Computed values

[B3PW91] GaInPSb (space group Pmm2, orthorhombic) (remark: doubtful: the run may have ended in a false, metastable or unconverged electronic or spin state): theoretical E_g^dir = 0.275 eV
[DFT-PBE] Ge3SSeTe (space group P3m1, trigonal), (11-20)-plane biaxial strain: -0.75%: theoretical E_g^dir = 0.560 eV
[hybrid DFT (HSE06)] anatase (O2Ti), -2% [001] uniaxial strain: theoretical E_g^dir = 3.938 eV [experiment: unstrained O2Ti (anatase, I41/amd): smallest direct gap = 3.98 eV (experiment quoted from earlier work)]
[GW (G0W0 from PBEsol)] ScInAlN3 (space group P3m1), on the lattice of ScInGaN3: theoretical E_g^dir = 3.253 eV
[HSE06@PBE] GeO4Si (space group Cmmm, orthorhombic): theoretical E_g^dir = 4.633 eV
[revTPSS] AlBiO3 (space group R-3, rhombohedral): theoretical E_g^dir = 3.433 eV
[DFT-PBEsol] cubic PbHfO3 (space group Pm-3m): theoretical E_g^dir = 2.393 eV [experiment: PbHfO3 (perovskite, Pbam): band gap = 3.4 eV (optical measurement)]
[DFT (r2SCAN)] Ga2GeO7Si (space group Cm, monoclinic): theoretical E_g^dir = 3.574 eV
[HSE06@PBE] LiCaAlF6 (space group P-31c), +1.5% biaxial strain in the (0001) plane: theoretical E_g^dir = 10.11 eV [experiment: unstrained LiCaAlF6 (P-31c): band gap = 12.65 eV (single crystal, synchrotron VUV reflection and luminescence excitation spectra)]
[hybrid DFT (HSE06)] AlPS4 (space group I222), +0.8% biaxial strain in the (001) plane: theoretical E_g^dir = 3.722 eV
[LAK] GeSSeSn (space group Pm, monoclinic): theoretical E_g^dir = 1.171 eV
[PBE0@PBE] delta-CsI3Sn: theoretical E_g^dir = 3.373 eV
[DFT (LDA)] Cl4CuSb (space group C2/m, monoclinic): theoretical E_g^dir = 0.573 eV
[HSE06@PBE] cubic perovskite AlLaO3, (001)-plane biaxial strain: +0.75%: theoretical E_g^dir = 5.231 eV [experiment: unstrained AlLaO3 (perovskite, R-3c): band gap = 5.6 eV]
[HSE06@PBE] SSe2TeZn4 (space group Pm, monoclinic): theoretical E_g^dir = 1.708 eV
[hybrid DFT (HSE06)] ClCu3S3Te (space group R3m, rhombohedral), (0001)-plane biaxial strain: +0.8%: theoretical E_g^dir = 1.931 eV
[DFT (r2SCAN)] Cs2I6Sn (space group Fm-3m, cubic), (001)-plane biaxial strain: -3%: theoretical E_g^dir = 0.211 eV
[hybrid DFT (HSE06)] rhombohedral BaO3Ti (space group R3m, rhombohedral): theoretical E_g^dir = 4.485 eV [experiment: BaO3Ti (P4mm): smallest direct gap = 3.05 eV (298 K, optical absorption)]
[DFT (LDA)] KLiNb2O6 (space group R32, rhombohedral): theoretical E_g^dir = 1.818 eV
[HSE06@PBE] InAsOF5 (space group C2/m): theoretical E_g^dir = 2.464 eV
[DFT-PBE] LiORbS (space group P3m1, trigonal): theoretical E_g^dir = 0.883 eV
[hybrid DFT (HSE06)] ZrS3 (space group P21/m), on the lattice of ZrSe3: theoretical E_g^dir = 2.189 eV [experiment: unstrained ZrS3 (ZrSe3 type, P21/m): smallest direct gap = 2.57 eV (single crystal, E perpendicular to b, optical absorption)]
[BLYP] GeO6Si2 (space group C222, orthorhombic), P = 4 GPa: theoretical E_g^dir = 4.262 eV
[DFT-PBEsol] AlAs3In6P4 (space group R3m, rhombohedral), -0.5% [0001] uniaxial strain: theoretical E_g^dir = 0.199 eV